{"formula": "HfSSe", "sg": "P3m1, #156", "case": "two-dimensional crystal, 2-layer stack", "xc": "r2SCAN+rVV10", "remark": "doubtful", "ionization potential [eV]": 6.17}
{"formula": "(1 1 0) zinc blende ZnSe surface", "sg": "F-43m, #216", "case": "t_film = 14.2 Å", "xc": "HSE06@PBE", "ionization potential [eV]": 6.37, "experiment": "ionisation energy 6.82 eV ((110) face, photothreshold)"}
{"formula": "WMoS2Se2", "sg": "Cm, #8", "case": "two-dimensional crystal, 1 ML", "xc": "PBE0@PBE", "ionization potential [eV]": 6.00}
{"formula": "HfO2", "sg": "P42/nmc", "case": "(100) surface, 8.8 Å film", "xc": "DFT (PBE)", "ionization potential [eV]": 5.18}
{"formula": "(1 1 0) LiZnN surface", "sg": "F-43m, #216", "case": "t_film = 10.4 Å", "xc": "RPBE+D3", "ionization potential [eV]": 3.57}
{"formula": "(0 1 0) Al4PAs2Sb surface", "sg": "Cm, #8", "case": "t_film = 10.2 Å", "xc": "DFT (PBEsol)", "ionization potential [eV]": 5.24}
{"formula": "(0 1 0) BaNCSCl surface", "sg": "P2_1/m, #11", "case": "t_film = 4.6 Å", "xc": "r2SCAN meta-GGA", "ionization potential [eV]": 6.71}
{"formula": "(1 1 0) cubic GaP surface", "case": "t_film = 9.6 Å", "xc": "MS2", "ionization potential [eV]": 5.59, "experiment": "ionisation energy 6.01 eV ((110) face)"}
{"formula": "(11-20) Hg2STe surface", "sg": "P3m1, #156", "case": "t_film = 8.8 Å", "xc": "DFT (PBEsol)", "ionization potential [eV]": 5.34}
{"formula": "(11-20) CdHgZn3S5 surface", "sg": "R3m, #160", "case": "t_film = 7.8 Å", "xc": "DFT (PBEsol)", "ionization potential [eV]": 5.98}
{"formula": "MgZnSe2", "sg": "P3m1", "case": "(11-20) surface, 6.1 Å film", "xc": "PBE+D4", "ionization potential [eV]": 6.00}
{"formula": "(0 0 1) Cs2Te surface", "sg": "Pnma, #62", "case": "t_film = 5.7 Å", "xc": "DFT (PBEsol)", "ionization potential [eV]": 2.41, "experiment": "Cs2Te (Pnma): ionisation energy 3.5 eV (photoemission threshold, Eg + Ea)"}
{"formula": "(11-20) Al2O3 surface", "sg": "R-3, #148", "case": "t_film = 4.8 Å", "xc": "DFT (PBEsol)", "ionization potential [eV]": 7.02}
{"formula": "MoWS4", "sg": "C2/m, #12", "case": "two-dimensional crystal, 3-layer stack", "xc": "DFT-LDA", "ionization potential [eV]": 5.45}
{"formula": "4H-SnS2", "case": "two-dimensional crystal, 4-layer stack", "xc": "PBE+D3(BJ)", "remark": "doubtful", "ionization potential [eV]": 6.61, "experiment": "SnS2 (P-3m1): ionisation energy 6.54 eV"}
{"formula": "WS2", "sg": "P6_3/mmc, #194", "case": "two-dimensional crystal, 2-layer stack", "xc": "r2SCAN meta-GGA", "ionization potential [eV]": 5.45, "experiment": "WS2 (R3m): ionisation energy 5.74 eV (film, 1 layer)"}
{"formula": "(1 0 0) CdBiS2Br surface", "sg": "C2/m, #12", "case": "t_film = 13.2 Å", "xc": "r2SCAN meta-GGA", "ionization potential [eV]": 5.29}
{"formula": "InGaSe2", "sg": "R3m, #160", "case": "two-dimensional crystal, 4-layer stack", "xc": "PBE0@PBE", "remark": "doubtful", "ionization potential [eV]": 5.65}
{"formula": "(1 1 0) GaSb-I surface", "case": "t_film = 13.0 Å", "xc": "r2SCAN+D3(BJ)", "ionization potential [eV]": 4.70, "experiment": "ionisation energy 4.76 eV (single crystal, (110) face, photoelectric threshold)"}
{"formula": "ZnSn3O4", "sg": "I4mm, #107", "case": "two-dimensional crystal, 3-layer stack", "xc": "DFT-LDA", "remark": "doubtful", "ionization potential [eV]": 5.11}
{"formula": "GeSSe", "case": "neutral S-on-Se antisite (S_Se) in a sheet, 36-site supercell", "xc": "SCAN", "remark": "doubtful", "ionization potential [eV]": 6.40}
{"formula": "Sn2Pt2S4Te3Se", "case": "two-dimensional crystal", "xc": "HSEsol", "remark": "doubtful: the step to a band edge, which was taken from another method's bands, may not hold here", "ionization potential [eV]": 4.99}
{"formula": "Hf2S3Se", "case": "two-dimensional crystal", "xc": "DFT (PBEsol)", "ionization potential [eV]": 5.94}
{"formula": "(11-20) MgZn3O4 surface", "sg": "R3m, #160", "case": "t_film = 4.8 Å", "xc": "DFT-LDA", "ionization potential [eV]": 6.06}